Formula, Space group, Case, Theory, Remark, Result, expt.
V-Fe-Ni compound V2Fe3Ni3, "Pmmm, #47", -, PET-OMat-S (machine-learned potential), -, VRH shear modulus G 94.51 GPa; VRH Young's modulus 233.9 GPa; Poisson's ratio (Hill) 0.237; isotropic aggregate V_P 5.808 km/s; aggregate shear-wave velocity V_S 3.408 km/s; Debye temperature from elastic wave velocities 500.3 K, -
NiGe2SeTe2, "I4/mmm, #139", -, PET-OMat-S (machine-learned potential), not the ground state, VRH shear modulus G 28.87 GPa; VRH Young's modulus 71.75 GPa; c11 78.10 GPa; c12 50.31 GPa; c13 7.10 GPa; c33 133.5 GPa, -
Ni-Fe-Co compound Ni3Fe2Co, "Cm, #8", -, MACE-MPA-0 (machine-learned potential), -, VRH shear modulus G 80.19 GPa; VRH Young's modulus 209.4 GPa; Poisson's ratio (Hill) 0.306; isotropic aggregate V_P 5.822 km/s; aggregate shear-wave velocity V_S 3.079 km/s; Debye temperature from elastic wave velocities 456.0 K, -
Ca-Mg-In-Ga compound Ca3Mg3In2Ga, "P-62m, #189", -, PET-OMAD-S (machine-learned potential), -, VRH shear modulus G 17.99 GPa; VRH Young's modulus 46.20 GPa; c11 65.08 GPa; c12 16.82 GPa; c13 33.07 GPa; c33 35.02 GPa, -
ordered Pb2SnSe2.5Te0.5, "P3m1, #156", -, DFT (PBEsol), -, VRH shear modulus G 29.71 GPa; VRH Young's modulus 74.70 GPa; c11 89.37 GPa; c12 24.77 GPa; c13 39.81 GPa; c33 73.68 GPa, -
1T-hafnium disulfide, "P-3m1, #164", -, r²SCAN+D3(BJ), -, VRH shear modulus G 27.62 GPa; VRH Young's modulus 67.21 GPa; c11 155.6 GPa; c12 29.32 GPa; c13 8.13 GPa, -
Zr-Rh-Pd-Co compound ZrRhPdCo, "Pmmm, #47", -, PET-OMat-S (machine-learned potential), -, VRH shear modulus G 80.71 GPa; VRH Young's modulus 207.9 GPa; Poisson's ratio (Hill) 0.288; isotropic aggregate V_P 5.239 km/s; aggregate shear-wave velocity V_S 2.858 km/s; Debye temperature from elastic wave velocities 383.9 K, -
Ti2WSi2C5, "R3m, #160", -, PET-OMAD-S (machine-learned potential), -, VRH shear modulus G 65.42 GPa; VRH Young's modulus 176.3 GPa; c11 313.8 GPa; c12 123.5 GPa; c13 125.8 GPa; c33 364.9 GPa, -
Ti5Mo4, P-3m1, -, PET-OMat-S (machine-learned potential), -, VRH shear modulus G 23.00 GPa; VRH Young's modulus 65.63 GPa; c11 182.0 GPa; c12 133.7 GPa; c13 128.2 GPa; c33 194.4 GPa, -
lithium orthoniobate (Li3NbO4), "I4/mmm, #139", -, vdW-DF2, -, VRH shear modulus G 79.13 GPa; VRH Young's modulus 184.8 GPa; c11 285.4 GPa; c12 90.33 GPa; c13 49.75 GPa, -
barium zirconate (BaZrO3), "R-3, #148", constrained to the SrZrO3 lattice, DFT (PBEsol), -, VRH shear modulus G 46.55 GPa; VRH Young's modulus 124.4 GPa; c11 236.7 GPa; c12 131.8 GPa; c13 81.67 GPa; c33 141.4 GPa, "unstrained BaZrO3 (Pm-3m): shear modulus 103 GPa, Young's modulus 240.5 GPa (polycrystal, 96% dense, 298 K)"
ordered Mg0.5Zn0.5Se, "I-42d, #122", -, SevenNet-0 (machine-learned potential), -, VRH shear modulus G 19.33 GPa; VRH Young's modulus 51.48 GPa; c11 67.37 GPa; c12 43.99 GPa; c13 43.23 GPa; c33 63.86 GPa, -
Au-Cu-In-Bi compound Au3CuInBi, "P3m1, #156", -, PET-OMat-S (machine-learned potential), doubtful: it relaxed to a cell whose proportions differ from the given one's by over 8%, VRH shear modulus G 9.96 GPa; VRH Young's modulus 28.31 GPa; c11 110.7 GPa; c12 63.25 GPa; c13 69.09 GPa; c33 58.60 GPa, -
rubidium barium zinc sulfide (Rb2BaZn2S4), "C2/m, #12", -, SevenNet-0 (machine-learned potential), -, VRH shear modulus G 11.31 GPa; VRH Young's modulus 29.47 GPa; Poisson's ratio (Hill) 0.303; isotropic aggregate V_P 3.347 km/s; aggregate shear-wave velocity V_S 1.780 km/s; Debye temperature from elastic wave velocities 192.0 K, -
Zn2GdSiGe, "P4/nmm, #129", -, MACE-MPA-0 (machine-learned potential), -, VRH shear modulus G 31.68 GPa; VRH Young's modulus 83.80 GPa; highest zone-center phonon frequency of the computed cell 325.8 cm^-1; relative energy E_rel (reference: P4/mmm ordering) 11.59 meV per atom; Poisson's ratio (Hill) 0.323; isotropic aggregate V_P 4.138 km/s, -
ordered In0.2Al0.8Sb, "Imm2, #44", -, PET-OMat-S (machine-learned potential), -, VRH shear modulus G 25.32 GPa; VRH Young's modulus 63.99 GPa; Poisson's ratio (Hill) 0.264; Vickers hardness predicted by an empirical model 3.823 GPa; isotropic aggregate V_P 4.234 km/s; aggregate shear-wave velocity V_S 2.398 km/s, -